With DFT-PBEsol, we obtain for sulvanite-type Cu$_{3}$VSe$_{4}$ a unit-cell edge length a of 5.516 Å. Measurements on it find a = 5.571 Å (295 K, combined Rietveld refinement of X-ray and neutron powder diffraction).

Calculations on MoVS4 (space group Pmma) with PBE+D3(BJ) yield a unit-cell edge length a of 11.73 Å, a b lattice parameter of 3.142 Å, a lattice constant c of 5.455 Å, a density of 4.544 g/cm^3, an average nearest-neighbour interatomic distance of 2.350 Å and a mean interlayer d-spacing of 5.867 Å.